Calculated properties

TaRh₃ (space group P6₃/mmc, #194); SevenNet-0 (machine-learned potential); compression modulus 248 GPa
ilmenite-type MgGeO₃ (space group R3̄, #148), uniaxial [11̄00] strain of -1%; hybrid DFT (HSE06); computed minimum direct band gap 6.196 eV; energy relative to the unstrained structure 1.030 meV/atom; uniaxial stress (+ tensile, − compressive) -3.186 GPa [experimental value: unstrained MgGeO3 (Pbca): optical gap = 5.68 eV (polycrystal, 295 K, diffuse reflectance)]